## Y$_2$PrMg$_5$ (No. 139)
MS-B86bl results
near-Fermi-level density of states (DOS, window half-width ≈ 0.2 eV): 1.010 states/eV per atom
spin polarization ratio near the Fermi energy: 22.97 %
highest spin moment of any atom: 2.212 μ_B

## PdTe (No. 225), +1.5% isotropic strain within the (001) plane
r²SCAN results
calculated E$_{gap}$: 0.00 eV
observed: unstrained PdTe (P63/mmc): band gap = 0 eV (a metal, no gap)